DFT results

With r2SCAN, we obtain for Sb_Ta (site 1 of 5) in Ta5NbN6 (#6) (site fraction 1/10) a mean density of states in a window of roughly ±0.4 eV centred on E_F of 0.145 states/eV per atom.
Calculations on zinc-blende gallium phosphide with PET-MAD-S 1.6 (machine-learned potential) yield an atomic volume of 20.2 Å^3/atom. As measured, GaP (F-43m) has a volume of 20.24 Å³/atom (diffraction).
With r2SCAN, we obtain for an atomically thin sheet of CaBr2 (calcium bromide) an a of 4.258 Å and a distance between the outermost atomic planes of 3.118 Å.
With PET-MAD-S 1.6 (machine-learned potential), we obtain for SnSi5Ge6 (#6) a bulk modulus of 73 GPa.
Calculations on neutral Sn_i in Sn3PtSe8 (#164) (supercell size: 36 atoms, reference: pure elements) with PET-OMat-S (machine-learned potential) (remark: doubtful: it includes the strain energy of another functional's geometry) yield a defect formation energy of 0.20 eV.
Calculations on a (11-20) slab of AuInTe2 (#156) (6.8 Å slab) with LDA yield an electron affinity χ of 4.46 eV.
Calculations on neutral V_Ru (next to 5 Pt and 7 Ru) in Ru3Pt5 (#12) (supercell of 24 atoms) with PBEsol yield a mean density of states in a window of roughly ±0.4 eV centred on E_F of 1.124 states/eV per atom.
Calculations on a (100) slab of Ti2PtNiSi2 (#31) (7.4 Å slab) with r2SCAN yield a WF of 4.57 eV.
With PBE+U, we obtain for a (0001) slab of hexagonal zinc metatitanate (4.6 Å slab) an electron affinity χ of 2.46 eV.
Calculations on P_Ge in GeSi3 (#42) (site fraction 1/8) with PBEsol yield an a of 3.861 Å, a b-axis length of 9.475 Å, a c lattice constant of 9.519 Å, a mean dopant–neighbour distance over the 4 closest atoms of 2.346 Å and a volume change per atom of -0.850 %.
Calculations on a (010) slab of GaAl2As3 (#44) (12.1 Å slab) with PBEsol yield an ionization energy of 5.19 eV.
Calculations on Sc2TaNbN4O2 (Amm2) with PBE yield a v_t (polycrystal) of 2.823 km s⁻¹ and a Debye characteristic temperature from elastic data of 372.7 K.
Calculations on Hg5Se4Te (#119) with r2SCAN yield an a of 4.450 Å, a c lattice constant of 31.13 Å, a theoretical density of 7.793 g/cm³, an average nearest-neighbour interatomic distance of 2.703 Å and a minimum distance between any two atoms of 2.688 Å.
With r2SCAN+rVV10, we obtain for neutral W_Nb (next to 6 Se) in NbWSSe3 (#25) (supercell of 24 atoms) a mean density of states in a window of roughly ±0.4 eV centred on E_F of 0.335 states/eV per atom.
With PBE, we obtain for Zr2GeSi3 (#5) a computed bandgap of 0.00 eV.
Calculations on the (001) surface of C11b NbSi2 (I4/mmm) (4.1 Å film) with PBEsol (remark: doubtful: it includes the strain energy of another functional's geometry) yield a surface formation energy of 2.16 J m⁻².